Calculated properties

compound & theory & mean atomic volume [Å^3/atom] & lab value \\
\hline
AlB2-type yttrium diboride & WC & 11.9 & volume = 12.12 Å³/atom (diffraction) \\